First-principles data

With PBEsol, we obtain for Fe2Pd3Cu (P4/mmm) a compression modulus of 190 GPa.
Calculations on cubic GaSb (at 1 GPa) with PBEsol yield a compression modulus of 57 GPa. In the lab, GaSb (4-coordinated, F-43m) at ambient pressure shows a bulk modulus of 56.1 GPa.
With PBEsol, we obtain for tetragonal Ti4IrZn3 (P4/mmm, no. 123) a compression modulus of 151 GPa.
Calculations on NbMo5Pt2 (P-4m2) with PET-OMat-S (machine-learned potential) yield a compression modulus of 239 GPa.
Calculations on cubic Sr (Im-3m, no. 229) with PET-OMAD-S (machine-learned potential) yield a compression modulus of 12 GPa. As measured, Sr (Fm-3m) has a bulk modulus of 11.83 GPa (isothermal, piston-cylinder compression).
Calculations on monoclinic AlGaO3 with r²SCAN yield a compression modulus of 195 GPa.
Calculations on tetragonal Ag3Te2 (P4mm, no. 99) with PBEsol yield a compression modulus of 55 GPa.
Calculations on CsGaH2 (Cmcm) with PET-OMAD-S (machine-learned potential) yield a compression modulus of 17 GPa.
Calculations on tetragonal Ti5Ru (P4/mmm, no. 123) with PBEsol yield a compression modulus of 138 GPa.
Calculations on tetragonal SrGaAlS4 (P4/nbm, no. 125) with HSE06 yield a compression modulus of 36 GPa.
Calculations on Ti3CuAl2 (P4/mmm) with MACE-MPA-0 (machine-learned potential) yield a compression modulus of 125 GPa.
With PBEsol, we obtain for tetragonal TiNi3Li2 (P4/mmm, no. 123) a compression modulus of 106 GPa.
With GFN1-xTB (tight binding), we obtain for Bi4Se2S (R-3m) a compression modulus of 80 GPa.
Calculations on tetragonal Cs2Li2SSe (P4mm, no. 99) with PET-MAD-S 1.6 (machine-learned potential) yield a compression modulus of 22 GPa.
With MACE-MPA-0 (machine-learned potential), we obtain for monoclinic Mg4InGaBi2N8 (Pm, no. 6) a compression modulus of 107 GPa.
With PBEsol, we obtain for cubic MgO (F-43m, no. 216) a compression modulus of 120 GPa. Experiment gives MgO (rocksalt, Fm-3m) a bulk modulus of 161.6 GPa (single crystal, ultrasonic resonance).
With PET-MAD-S 1.6 (machine-learned potential), we obtain for rhombohedral LiThNTe (R-3m, no. 166) a compression modulus of 62 GPa.
Calculations on Mg2PbGePAs3 (P1) with HISS yield a compression modulus of 60 GPa.
Calculations on tetragonal PdPtNi2 (P4/mmm, no. 123) with SevenNet-0 (machine-learned potential) yield a compression modulus of 206 GPa.
With PET-OMat-S (machine-learned potential), we obtain for orthorhombic AgTaSe3 (Cmcm, no. 63) a compression modulus of 66 GPa.
With PET-OMat-S (machine-learned potential), we obtain for trigonal BaSrZn2In2 (P-3m1, no. 164) a compression modulus of 29 GPa.
With PBEsol, we obtain for Zr3AgZn2 (P4/mmm) a compression modulus of 118 GPa.
Calculations on CdMg3ZnSTe4 (Cm) with PBEsol yield a compression modulus of 43 GPa.
With MACE-MPA-0 (machine-learned potential), we obtain for orthorhombic SrTaO3 (Imma, no. 74) a compression modulus of 178 GPa.